Calculations on ordered ZrS0.5Te1.5 [P-3m1, #164] with r²SCAN yield a theoretical band gap of 0.00 eV.
With HSE06@PBE, we obtain for K2BiNbO6 [Fm-3m, #225] (in the K2TaNbO6 lattice) a theoretical band gap of 2.98 eV.
Calculations on Hf2ZrSnO8 [Cmmm, #65] (P = 3 GPa) with HSE06@PBE yield a theoretical band gap of 4.62 eV.
Calculations on GeSi3O8 [Cmmm] (+2.4% biaxial strain in the (001) plane) with PBE0@PBE yield a theoretical band gap of 6.40 eV.
Calculations on Sn4PbSTe4 [R3m] with PBEsol0 yield a theoretical band gap of 0.85 eV.
Calculations on a two-dimensional crystal of chromic bromide (ε_biax = +1% in plane) with r2SCAN+rVV10 (remark: doubtful) yield a theoretical band gap of 2.09 eV.
With GW (G0W0 from PBE), we obtain for Sc2Ge2Te5 [P-3m1, #164] (P = 2 GPa) a theoretical band gap of 0.84 eV.
With LDA, we obtain for Ge3Si7 [Cm] (-1% biaxial strain in the (100) plane) a theoretical band gap of 0.35 eV. Experimentally, Si0.70Ge0.30 (alloy, amorphous) has an optical gap of 1.5 eV (film, hydrogenated (a-Si1-xGex:H)).
With PBE0@PBE, we obtain for LiBiSe2 [R-3m, #166] a theoretical band gap of 1.97 eV.
Calculations on Ge4S7Se [P3m1] with PBE+D3 yield a theoretical band gap of 0.00 eV.
With WC, we obtain for TiCu [P-6m2] (-2.4% biaxial strain in the (0001) plane) a theoretical band gap of 0.00 eV.
Calculations on Co3InSnS2 [R-3m, #166] ([11-20], [0001] shear strain component = +1.5%) with PBEsol yield a theoretical band gap of 0.15 eV.
With revTPSS, we obtain for Zr3NbC4 [R-3m] (-1% biaxial strain in the (0001) plane) a theoretical band gap of 0.00 eV.
With AM05, we obtain for orthorhombic platinum monosilicide [Pnma, #62] (-1.5% (001) biaxial strain) a theoretical band gap of 0.00 eV. As measured, unstrained PtSi (B31, Pnma) has a band gap of 0 eV (a metal, no gap).
Calculations on YScO3 [Pnma] (+4.5% biaxial strain in the (001) plane) with BLYP yield a theoretical band gap of 4.12 eV. As measured, YScO3 (phase not stated) has a band gap of 5.8 eV (film, co-sputtered on Ge).
With mBJ, we obtain for NaMgAs [P4/nmm] a theoretical band gap of 2.35 eV.
With HSE06, we obtain for a two-dimensional crystal of tungsten(IV) sulfide (εxx = +1%, other strain components zero, x ∥ shortest lattice vector) a theoretical band gap of 2.19 eV.
Calculations on Cu3VSeS3 [R3m, #160] (+0.75% (0001) biaxial strain) with r²SCAN yield a theoretical band gap of 1.12 eV.
Calculations on Nb2O5 [I4/mmm] with HSE06@PBE yield a theoretical band gap of 2.91 eV. Experiment gives Nb2O5 (orthorhombic T-phase, Pbam) a band gap of 3.42 eV (powder, UV-vis spectroscopy).
Calculations on ordered GaSb0.75P0.25 [P-43m, #215] (+1% (001) biaxial strain) with optB88-vdW yield a theoretical band gap of 0.00 eV.
With HSE03, we obtain for ordered Cd3P0.5As1.5 [R-3m, #166] a theoretical band gap of 0.00 eV.
Calculations on In2GaAlP4 [I-4, #82] (+2% (100) biaxial strain) with PBE0@PBE yield a theoretical band gap of 2.68 eV. Measurements on unstrained Al0.25Ga0.25In0.5P (alloy, F-43m) find a band gap of 2.25 eV (disordered alloy, at direct-indirect crossover composition).
With HSE06@PBE, we obtain for PbBi4Te7 [P-3m1, #164] (remark: doubtful: the step to a band edge, which was taken from another method's bands, may not hold here) a theoretical band gap of 0.59 eV. Measurements on it find a band gap of 0.2 eV.
Calculations on AlGa5N6 [P3m1] with HSE06 yield a theoretical band gap of 3.72 eV.